First-principles data

Q: What does r²SCAN give for KVS2 (space group R-3m)?
A: The volume per atom is 20.8 Å3/atom.

Task: estimate the HSEsol result for Li2TaNbRh2In2 (space group P-4m2).
Answer: volume per atom 15.1 Å3/atom

Q: What does r²SCAN give for Li3Pd2Be13 (space group P-6m2)?
A: The volume per atom is 9.6 Å3/atom.

Q: What does r²SCAN give for TiMoSb3 (space group P-4c2)?
A: The volume per atom is 21.1 Å3/atom.

Q: What does r²SCAN give for Ni3PtZn4 (space group P4/mmm)?
A: The volume per atom is 12.2 Å3/atom.

Q: What does r²SCAN give for Zr2TiO3 (space group P-62m)?
A: The volume per atom is 12.2 Å3/atom.

Q: What does HSE give for SnGeO3 (space group R-3)?
A: The volume per atom is 16.2 Å3/atom.

Task: estimate the r2SCAN+U+rVV10 result for Mg3NiO4 (space group I4/mmm).
Answer: volume per atom 9.2 Å3/atom

Task: estimate the r²SCAN result for Li2Ca6Sc4O11 (space group Pmmm).
Answer: volume per atom 12.7 Å3/atom

Task: estimate the r2SCAN+rVV10 result for GeSiAs2 (space group Pnma).
Answer: volume per atom 23.6 Å3/atom

Task: estimate the revTPSS result for PdCu3Be4 (space group I4/mmm).
Answer: volume per atom 9.9 Å3/atom

Q: What does r²SCAN give for Ag3CuZnBeSi2Se7S (space group P1)?
A: The volume per atom is 22.1 Å3/atom.

Q: What does r2SCAN+rVV10 give for AgVO3 (space group R3c)?
A: The volume per atom is 11.0 Å3/atom.
In the lab, AgVO3 (C2/c) shows a volume of 14.08 Å³/atom (diffraction).

Q: What does r²SCAN give for BeH2 (space group Ibam)?
A: The volume per atom is 10.8 Å3/atom.

Task: estimate the r²SCAN result for Li2Ti3Pd2AuIn3 (space group I-4m2).
Answer: volume per atom 17.2 Å3/atom

Task: estimate the HSE result for Cu2B2Se3S (space group C2).
Answer: volume per atom 16.2 Å3/atom

Task: estimate the r²SCAN result for CsK7Br2 (space group R-3m).
Answer: volume per atom 63.7 Å3/atom

Task: estimate the r²SCAN result for La4Ir6O19 (space group I23) (no spin).
Answer: volume per atom 12.9 Å3/atom

Task: estimate the r²SCAN result for AlN (space group R-3c).
Answer: volume per atom 15.9 Å3/atom
When AlN (P63mc) is measured, the volume is 10.43 Å³/atom (diffraction).

Q: What does r²SCAN give for Y3N2S (space group P-3m1)?
A: The volume per atom is 16.7 Å3/atom.

Task: estimate the r²SCAN result for Mo3SiC (space group Cmcm).
Answer: volume per atom 13.0 Å3/atom

Q: What does r²SCAN give for HfTiSnO6 (space group P42nm)?
A: The volume per atom is 11.7 Å3/atom.

Task: estimate the r²SCAN result for Th2CF2 (space group P-3m1).
Answer: volume per atom 17.1 Å3/atom

Task: estimate the r2SCAN+rVV10 result for Hg4MoO5 (space group P2/c).
Answer: volume per atom 17.8 Å3/atom

Task: estimate the GGA-PBEsol result for Ti4In2CN (space group P-3m1).
Answer: volume per atom 14.4 Å3/atom

Q: What does r²SCAN give for LaTiS3 (space group Pnma)?
A: The volume per atom is 20.4 Å3/atom.

Q: What does r2SCAN+rVV10 give for Na3Se4 (space group C2)?
A: The volume per atom is 24.3 Å3/atom.

Task: estimate the r2SCAN+rVV10 result for SnS (space group P213).
Answer: volume per atom 27.1 Å3/atom
Experimentally, SnS (Pnma) has a volume of 24.19 Å³/atom (diffraction).

Q: What does r²SCAN give for ZnGaGeN3 (space group P21)?
A: The volume per atom is 11.4 Å3/atom.

Q: What does GGA-PBEsol give for IrGaGe (space group P4mm)?
A: The volume per atom is 16.1 Å3/atom.

Task: estimate the r2SCANh result for MgZn2Al3Sb3Te3 (space group P21).
Answer: volume per atom 29.7 Å3/atom

Task: estimate the r²SCAN result for TlSbS2 (space group P-1).
Answer: volume per atom 28.8 Å3/atom